DFT results

scandium oxide (space group Pbca), (100)-plane biaxial strain: +3.6% | PET-OMAD-S (machine-learned potential) | average volume per atom: 11.8 Å³/atom [expt.: unstrained Sc2O3 (Ia-3): volume 11.96 Å³/atom (diffraction)]
tungsten diarsenide (space group Pa-3) | r²SCAN | average volume per atom: 19.7 Å³/atom
SnV2 (space group I4/mmm) | GGA-PBEsol | average volume per atom: 15.4 Å³/atom
Cr2Te2ClI (space group Pmm2), on the lattice of Cr2Se2ClI | HSE | largest single-site spin moment (m_max): 3.226 μ_B
Ga2La (space group P6/mmm), under uniaxial strain of +2% in the [1-100] direction | HSE | average DOS within approximately ±0.2 eV of the Fermi level: 0.396 states/eV per atom | ⟨vF⟩: 6.241 10⁵ m/s | ΔE vs. the undeformed cell: 4.619 meV atom⁻¹ | stress along the uniaxial loading direction (positive for tension): 3.051 GPa
La2SnBr2 (space group R-3m), -2% biaxial strain in the (0001) plane | DFT-LDA (remark: doubtful: the gap is so narrow that the bands may be crossed or inverted) | computed bandgap energy: 0.06 eV
AlSr2BaO4F (space group I4/mcm), -2.4% biaxial strain parallel to (110), zero out-of-plane strain | rMS-RPBEl | computed bandgap energy: 4.97 eV
C2H6Zn (space group P21/c), on the lattice of C2H6Hg | HSE06+D3(BJ) (remark: doubtful) | hole effective mass (harmonic mean over directions): 3.288 m₀
Y4Sb3Bi (space group Pmmm) | HSE (remark: doubtful: it includes the strain energy of another functional's geometry) | total energy with respect to the I4/mmm-ordered phase: -0.571 meV atom⁻¹
cobalt carbodiimide (space group P63/mmc) | vdW-DF-cx | average DOS within approximately ±0.2 eV of the Fermi level: 0.387 states/eV per atom
PoBiBr (space group P3m1) | LDA (VWN) | computed bandgap energy: 0.62 eV
Mg3Ni2Mn (space group P4/mmm) | DFT-LDA (remark: not the ground state) | average DOS within approximately ±0.4 eV of the Fermi level: 0.668 states/eV per atom | largest single-site spin moment (m_max): 3.343 μ_B
Zn2Si2P3Sb (space group C2) | HSE | density: 3.979 g/cm³ | mean nearest-neighbor separation: 2.325 Å | unit cell dimension a: 12.06 Å | b-axis lattice constant: 5.546 Å | unit cell dimension c: 5.601 Å | conventional unit cell angle β: 116.6 degrees
Hg3CdGe2Si2P8 (space group C2) | PET-OMAD-S (machine-learned potential) | average volume per atom: 21.8 Å³/atom
RuNiSi (space group P4/nmm) | PET-OMat-S (machine-learned potential) (remark: doubtful: the cell is unstable against strain in DFT) | c11: 206.1 GPa | c12: 251.0 GPa | c13: 183.9 GPa | c33: 353.6 GPa | c44: 77.09 GPa
TiCuInCl6 (space group P312), (0001)-plane biaxial strain: -0.75% | r²SCAN | ΔE vs. the undeformed cell: 0.360 meV atom⁻¹ | average in-plane stress (tensile positive): -0.287 GPa
Ga3Co4V (space group Cmmm), ordered Cmmm structure with 33% unlike-atom pairs | r²SCAN | average volume per atom: 11.7 Å³/atom
Al3Ga2N5 (space group Imm2), +6.75% [001]/[100] shear strain | mBJ | computed bandgap energy: 3.93 eV [expt.: Al3Ga2N5 (alloy, P63mc): band gap 5.0 eV (film, 10 K, band-edge photoluminescence peak)]
Al3K2 (space group I4/mmm) | r²SCAN | effective mass of electrons: 0.24 m₀
Sn2Pb2MgTe5 (space group R3m) | PET-OMAD-S (machine-learned potential) | lowest zone-center optical phonon frequency (negative if imaginary): 33.92 cm^-1
InN (space group F-43m), at 10 GPa | B3LYP | computed minimum vertical band gap: 1.063 eV [expt.: InN (zincblende, F-43m) at ambient pressure: band gap 0.61 eV (direct)]
TaRuCo (space group P63/mmc) | DFT-LDA | heat of formation: -0.33 eV atom⁻¹
Ni2PdCu3Fe6 (space group P4/mmm), (001)-plane biaxial strain: -2.25% | GGA-PBEsol | out-of-plane strain ε⊥ for the (001) orientation: 2.608 %
CsMnBr3 (space group Pm-3m), on the lattice of CsMnCl3 | HSE | computed bandgap energy: 4.51 eV
ZnRu2Nb (space group Fm-3m) | HSE | average volume per atom: 14.4 Å³/atom
ZrTa2S2Se4 (space group P3m1) | HSE06+D3(BJ) | average DOS within approximately ±0.2 eV of the Fermi level: 0.400 states/eV per atom
L12 Pt3Co, under uniaxial strain of +1% in the [001] direction | WC | computed bandgap energy: 0.00 eV
AlLiC (space group P63/mmc) | GGA-PBEsol | density: 2.182 g/cm³ | mean nearest-neighbor separation: 2.179 Å | unit cell dimension a: 3.381 Å | unit cell dimension c: 7.060 Å | average of the 3 shortest interatomic distances from the Al site: 1.952 Å
Zn2Cr4CN (space group P-3m1) | MVS | average DOS within approximately ±0.2 eV of the Fermi level: 0.806 states/eV per atom
In3Rh2Ti3 (space group P-62m) | GGA-PBEsol | average volume per atom: 17.2 Å³/atom
CS2 (space group P42/mnm), +0.75% biaxial strain in the (001) plane | PET-OMAD-S+D3(BJ) (machine-learned potential) (remark: doubtful: it relaxed to a cell whose proportions differ from the given one's by over 8%) | lowest zone-center optical phonon frequency (negative if imaginary): 42.99 cm^-1
GaIn3Te3Se (space group Cm), +1.5% strain along the [010] axis, no transverse cell relaxation | PET-OMAD-S (machine-learned potential) | ΔE vs. the undeformed cell: 1.263 meV atom⁻¹ | stress along the uniaxial loading direction (positive for tension): 0.995 GPa